Computed values

Sn₄Mn (No. 229)
functional: MACE-MPA-0 (machine-learned potential)
atomic volume: 25.1 Å^3/atom

zirconium trisulphide (No. 11), +3% uniaxial deformation along [010]
functional: rVV10
atomic volume: 21.7 Å^3/atom

GdCoSi3 (Fmm2)
functional: PBEsol
atomic volume: 15.4 Å^3/atom

AlZn₂LiO₄ (No. 121)
functional: PET-MAD-S 1.6 (machine-learned potential)
atomic volume: 10.9 Å^3/atom

Ca₃BaTe₄ (No. 123), at p = 2 GPa
functional: TM
atomic volume: 33.2 Å^3/atom

Zr₄GeC₂As (No. 187)
functional: PBEsol
atomic volume: 16.1 Å^3/atom

Al₂Ga₂InSb₅ (No. 119)
functional: PBEsol+D3(BJ)
atomic volume: 29.1 Å^3/atom

aluminium antimonide (No. 194), (0001) in-plane biaxial strain of -1%
functional: r2SCAN
atomic volume: 23.1 Å^3/atom
measured: unstrained AlSb (F-43m): volume 28.86 Å³/atom (diffraction)

scrutinyite (plumbic oxide), -1% uniaxial deformation along [100]
functional: PET-OMAD-S+D3(BJ) (machine-learned potential)
atomic volume: 13.5 Å^3/atom
measured: unstrained PbO2 (Pbcn): volume 13.49 Å³/atom (diffraction)

Hg₃Ni₂Zr (No. 191)
functional: PBEsol
atomic volume: 18.0 Å^3/atom

InB₄PSb₄ (No. 82)
functional: r2SCAN
atomic volume: 19.1 Å^3/atom

La2Ni2GeAs (P-6m2)
functional: r2SCAN
atomic volume: 20.9 Å^3/atom

Al₂AgNiRu (No. 107)
functional: PET-OMat-S (machine-learned potential)
atomic volume: 13.9 Å^3/atom

Zn₄MgSeTe₄ (No. 44)
functional: MACE-MPA-0 (machine-learned potential)
atomic volume: 29.3 Å^3/atom

Ca2CoPt3 (R-3m)
functional: HISS
remark: not the ground state
atomic volume: 18.3 Å^3/atom

Ti₂PbO₅ (No. 59)
functional: PBEsol
atomic volume: 13.7 Å^3/atom

NbAu2 (P6/mmm)
functional: MS-PBEl
atomic volume: 16.9 Å^3/atom
measured: volume 16.69 Å³/atom (diffraction)

CaPtO3 (Cmcm)
functional: SevenNet-l3i5 (machine-learned potential)
atomic volume: 11.9 Å^3/atom
measured: volume 11.40 Å³/atom (diffraction)

YCo2Ag (P4/mmm)
functional: r2SCAN
remark: doubtful: it relaxed to a cell whose proportions differ from the given one's by over 8%
atomic volume: 16.7 Å^3/atom

Zn₃HgSTe₃ (No. 160)
functional: HSE06
atomic volume: 28.2 Å^3/atom

LaNiBi (F-43m)
functional: HISS+SOC
atomic volume: 24.9 Å^3/atom

AlMg₂CuS₄ (No. 121)
functional: PBEsol
atomic volume: 20.2 Å^3/atom

Cu2Au2Ag (C2/c)
functional: PET-OMat-S (machine-learned potential)
atomic volume: 15.6 Å^3/atom

Cd₂Sn₂As₂BiSb (No. 5), at p = 2 GPa
functional: SevenNet-l3i5+D3(BJ) (machine-learned potential)
remark: doubtful: it relaxed to a cell whose proportions differ from the given one's by over 8%
atomic volume: 29.8 Å^3/atom